Simulation summary

When LiF (Fm-3m) is measured, the static permittivity is 9 (298 K, dc). Calculations on cubic LiF (space group Fm-3m, no. 225) with PBE+D3 yield a static dielectric constant of 9.1.
Calculations on rhombohedral ordered CdS0.5Se0.5 (space group R3m, no. 160) with DFT (PBEsol) (remark: doubtful) yield a static dielectric constant of 10.6.
With DFT (PBE), we obtain for orthorhombic ZnPbSSe (space group Pmm2, no. 25) a static dielectric constant of 12.7.
When unstrained MgO (halite, Fm-3m) is measured, the static permittivity is 9.7. With DFT (PBEsol), we obtain for MgO (space group Fm-3m) (+3% biaxial strain in the (001) plane) a static dielectric constant of 12.6.
Calculations on CdSnS2 (space group R3m) (+1.5% uniaxial strain along [1-100]) with PBE+D3(BJ) (remark: doubtful) yield a static dielectric constant of 13.7.
Measurements on unstrained MgS (rock salt, Fm-3m) find a static permittivity of 11. With DFT (PBEsol), we obtain for rock-salt MgS (space group Fm-3m) (-0.5% uniaxial strain along [001]) a static dielectric constant of 14.5.
With PBE+D3(BJ), we obtain for trigonal ordered AlSe0.25S0.75 (space group P3m1, no. 156) a static dielectric constant of 8.1.
Calculations on CdCl2 (space group R-3m) (+2% biaxial strain in the (0001) plane) with RPBE+D3 yield a static dielectric constant of 8.1.
Experiment gives unstrained ZrO2 (phase not stated) a static permittivity of 25. Calculations on anatase-type ZrO2 (using the SnO2 cell parameters) with DFT (PBEsol) yield a static dielectric constant of 15.4.
With DFT (PBEsol), we obtain for trigonal ordered Mg0.5Zn0.5Te (space group P3m1, no. 156) (-0.8% (0001) biaxial strain) (remark: doubtful) a static dielectric constant of 9.6.
Experimentally, unstrained Al2MgO4 (spinel, Fd-3m) has a static permittivity of 8.25 (0.03 K, coplanar waveguide resonator frequencies). Calculations on Al2MgO4 spinel (-0.5% (001) biaxial strain) with DFT (PBEsol) yield a static dielectric constant of 8.1.
With PBE+D3(BJ), we obtain for WS2 (space group P63/mmc) a static dielectric constant of 11.6.
Calculations on hexagonal H4PF (space group P6_3mc, no. 186) with DFT (PBE) yield a static dielectric constant of 40.4.
With DFT (PBE), we obtain for orthorhombic OsPAs (space group Pmn2_1, no. 31) (pressurized to 2 GPa) (remark: doubtful) a static dielectric constant of 31.7.
When CaF2 (fluorite, Fm-3m) is measured, the static permittivity is 6.79 (at radio frequency). Calculations on tetragonal CaF2 (space group P4_2/mnm, no. 136) with DFT (PBE) yield a static dielectric constant of 6.7.
As measured, Li2O (Fm-3m) has a static permittivity of 8.06 (by infrared reflectivity, on a single crystal). With DFT (PBEsol), we obtain for antifluorite Li2O (+0.8% (111) biaxial strain) a static dielectric constant of 7.5.